Calculated properties

Compound & Space group & System & Functional & Remark & Highest optical phonon frequency at Γ [cm-1] & experiment \\
\hline
As2CuNi & P-3m1, #164 & - & PET-OMat-S (machine-learned potential) & without LO-TO splitting & 259 & - \\
Ba2O6PbPt2Sr & Cm, #8 & +1.6% biaxial strain in the (010) plane & HSE06 & without LO-TO splitting & 619 & - \\
Cd6S3Se2Te & P31m, #157 & - & r²SCAN & without LO-TO splitting & 261 & - \\
CuLa3Se7Sn & P63, #173 & -3% uniaxial strain along [11-20] & PBEsol & without LO-TO splitting & 253 & - \\
Cu7Sn & Fm-3m, #225 & - & r²SCAN & without LO-TO splitting & 258 & - \\
gamma-cesium lead iodide & - & +1% biaxial strain in the (001) plane, other dimensions held & PBEsol & without LO-TO splitting & 114 & - \\
AuIn5 & P4/mmm, #123 & - & r²SCAN & without LO-TO splitting & 105 & - \\
ordered Ga0.5Al0.5P0.5Sb0.5 & Pmm2, #25 & +1% biaxial strain in the (010) plane & PBEsol & without LO-TO splitting & 391 & - \\
Rh3TaTi4 & P4/mmm, #123 & - & PBEsol & without LO-TO splitting & 293 & - \\
ordered Cs0.5Li0.5I & P4/nmm, #129 & +3% uniaxial strain along [001] & GAM & without LO-TO splitting & 303 & - \\
Ba2LaAuO6 & Fm-3m & - & PET-MAD-S 1.6+D3(BJ) (machine-learned potential) & without LO-TO splitting & 659 & - \\
CoW & Pmma, #51 & - & HSE06 & without LO-TO splitting & 261 & - \\
ordered Cd0.6Mg0.4S0.8Te0.2 & R3m, #160 & - & r²SCAN & without LO-TO splitting & 378 & - \\
LiH (lithium hydride) & R3m, #160 & -4.5% biaxial strain in the (0001) plane, other dimensions held & r²SCAN & without LO-TO splitting & 1223 & unstrained LiH (Fm-3m): highest zone-centre phonon 592 cm⁻¹ (zone-centre TO phonon) \\
PtSi2V2 & Immm, #71 & - & r²SCAN & without LO-TO splitting & 540 & - \\
InRh2Zn & P4/mmm, #123 & -1% biaxial strain in the (110) plane & PBEsol & without LO-TO splitting & 224 & - \\
Sb2Se2Te & R3m, #160 & +2.4% uniaxial strain along [1-100] & rVV10 & without LO-TO splitting & 174 & - \\
Ag2Mn & P4/nmm, #129 & on the lattice of TiAg2 & HSE06 & doubtful; without LO-TO splitting & 191 & - \\
CdHg2SnTe4 & I-4, #82 & on the lattice of CdHg2ZnTe4 & r²SCAN & without LO-TO splitting & 170 & - \\
MoCo5 & Cmmm & - & PBEsol & without LO-TO splitting & 272 & - \\
BaMgPF & P4/nmm & - & PET-OMAD-S (machine-learned potential) & without LO-TO splitting & 361 & - \\
W3MoS5Se3 & P3m1 & +1.6% uniaxial strain along [11-20], other dimensions held & HSE06+D3(BJ) & without LO-TO splitting & 492 & - \\
CaMgZn2Al & I-4m2 & +1.5% biaxial strain in the (001) plane, other dimensions held & r²SCAN & without LO-TO splitting & 257 & - \\
ordered In0.5Al0.5N & Pmm2, #25 & - & PBEsol & without LO-TO splitting & 731 & - \\